[r2SCAN meta-GGA] Bi2Ir (Fm-3m, cubic): cell volume per atom = 25.1 Å^3/atom
[PET-MAD-S 1.6 (machine-learned potential)] Rb3YI6 (R-3, rhombohedral): cell volume per atom = 51.4 Å^3/atom
[WC] tin(II) oxide (P213, cubic): cell volume per atom = 17.5 Å^3/atom; vs experiment: SnO (P4/nmm): volume = 17.48 Å³/atom (diffraction)
[SevenNet-l3i5 (machine-learned potential)] Sr2ThLi2Te5 (C2/m, monoclinic): cell volume per atom = 32.6 Å^3/atom
[DFT (PBEsol)] ScHf2NbO8 (I-4, tetragonal): cell volume per atom = 10.8 Å^3/atom
[DFT-LDA] Pb2Ge3C (Imm2): cell volume per atom = 22.4 Å^3/atom
[r²SCAN+rVV10] Fr2AgAsCl6 (Fm-3m, cubic), +2.4% biaxial strain in the (001) plane: cell volume per atom = 29.0 Å^3/atom
[r2SCAN meta-GGA] SnGeSi6 (P-42m, tetragonal): cell volume per atom = 22.0 Å^3/atom
[DFT (PBEsol)] LaPbSbO6 (P312, trigonal), +1% biaxial strain in the (11-20) plane: cell volume per atom = 15.0 Å^3/atom
[DFT (PBEsol)] SrMg2N2 (P-3m1): cell volume per atom = 14.3 Å^3/atom
[BEEF-vdW] AgAsO3 (C2/m, monoclinic): cell volume per atom = 13.0 Å^3/atom; vs experiment: AgAsO3 (Pca21): volume = 13.57 Å³/atom (diffraction)
[AM05+U] AgCuAl2S4 (I-42m, tetragonal): cell volume per atom = 19.4 Å^3/atom
[r2SCAN meta-GGA] AgCu2Sn (P4mm, tetragonal): cell volume per atom = 16.3 Å^3/atom
[PET-MAD-S 1.6 (machine-learned potential)] RbBa2TlI6 (R3, rhombohedral): cell volume per atom = 53.7 Å^3/atom
[r2SCAN meta-GGA] CaCu2SiS4 (I-42m), +0.8% uniaxial strain along [100]: cell volume per atom = 19.6 Å^3/atom
[r²SCAN+SOC] InAu2Sb (R-3m, rhombohedral), +2.4% uniaxial strain along [1-100]: cell volume per atom = 22.7 Å^3/atom